Computed values

r²SCAN+U gives LiMn2F6 (C2) a net magnetization of 1.00 μ_B/atom.

DFT-r2SCAN predicts that Gd2AlGe2 (C2/c) has a net magnetization of 2.98 μ_B/atom.

r²SCAN+rVV10 gives AgTcBr5 (C2/c) a net magnetization of 0.00 μ_B/atom.

DFT-r2SCAN gives MoFe (R-3m) a net magnetization of 0.00 μ_B/atom.

DFT-r2SCAN gives KLiPdF5 (C2/c) a net magnetization of 0.00 μ_B/atom.

As measured, MnFeB2 (alloy, Pnma) has a saturation moment per atom of 0.6816 μB (magnetometry). DFT-r2SCAN gives MnFeB2 (P21/m) a net magnetization of 1.04 μ_B/atom.

r²SCAN+U predicts that Ca3LaMn2Ir2O12 (P1) has a net magnetization of 0.25 μ_B/atom.

r²SCAN+rVV10 gives C12H12CuN2O6 (Cc) a net magnetization of 0.00 μ_B/atom.

DFT-r2SCAN predicts that AgCr2S4 (Fd-3m) has a net magnetization of 0.73 μ_B/atom.

r²SCAN+rVV10 gives Cs2MgCrS4 (Fddd) a net magnetization of 0.00 μ_B/atom.

r²SCAN+rVV10 predicts that SrGdCuTe2S (Cmcm) has a net magnetization of 0.00 μ_B/atom.

DFT-r2SCAN gives KGd(SeO4)2 (P-3m1) a net magnetization of 0.58 μ_B/atom.

r²SCAN+rVV10 gives Ca3EuSb2O (I4mm) a net magnetization of 1.00 μ_B/atom.

r²SCAN+rVV10 predicts that Tl3Sc2PaTe6 (C2/m) has a net magnetization of 0.17 μ_B/atom.

r²SCAN+U predicts that Co(VO)2(PO4)2·4H2O (P-1) has a net magnetization of 0.00 μ_B/atom.

r²SCAN+rVV10 predicts that GdHI (R-3m) has a net magnetization of 0.00 μ_B/atom.